manganese distannide in Fddd, #70; r2SCAN (remark: not the ground state; doubtful); cell volume per atom 21.5 Å³ per atom [experiment: MnSn2 (I4/mcm): volume 19.94 Å³/atom (157 K, diffraction)]
monoclinic indium monoselenide; r2SCAN+D3(BJ); cell volume per atom 26.9 Å³ per atom